Task: estimate the HSE result for Zr4NiCo (space group #97).
Answer: average volume per atom 18.2 Å3/atom

Task: estimate the AM05 result for MnMoN2 (space group #194) (remark: not the ground state).
Answer: net magnetization 0.77 μ_B/atom

Q: What does PET-OMAD-S (machine-learned potential) give for Ag2SnSTe2 (space group P3m1)?
A: The average volume per atom is 23.3 Å3/atom.

Q: What does r²SCAN give for Al4As3Sb (space group Pmm2) (at 4.5 GPa)?
A: The average volume per atom is 23.1 Å3/atom.

Task: estimate the DFT-LDA result for BeCdHgSe3 (space group #156).
Answer: formation energy per atom -0.42 eV atom⁻¹

In experiments on unstrained PoO2 (Fm-3m), the volume is 15.33 Å³/atom (diffraction).
Task: estimate the HISS+SOC result for PoO2 (space group #225) (+1% (001) biaxial strain).
Answer: average volume per atom 13.4 Å3/atom

Task: estimate the HSE result for Ba4Zn (space group #139).
Answer: formation energy per atom -0.05 eV atom⁻¹

Task: estimate the PBEsol+D3(BJ) result for KLaAg2I6 (space group #146) (remark: doubtful).
Answer: mh* (harmonic average over directions) 0.999 mₑ

Q: What does r²SCAN give for B19 VPt (space group #51) (uniaxially strained by +1.6% along [010], zero transverse strain)?
A: The avg. NN distance rNN is 2.673 Å, the shortest Pt–X distance (X in the first shell) is 2.673 Å and the longest Pt–neighbour distance in the first coordination sphere is 2.794 Å.

Task: estimate the mTASK result for Mg2CdHg4S7 (space group R3m).
Answer: me* 0.17 mₑ

Q: What does PBEsol+D3(BJ) give for CO2 (space group #166) (under 1.5 GPa)?
A: The lowest Γ-point phonon frequency excluding acoustic modes (imaginary reported as negative) is 193.8 cm^-1.

Q: What does PET-OMAD-S (machine-learned potential) give for ordered In0.8Ga0.2As0.8Sb0.2 (space group #119) (+1.5% biaxial (001) strain at constant perpendicular cell length) (remark: without LO-TO splitting)?
A: The highest optical phonon frequency at Γ is 223 cm^-1.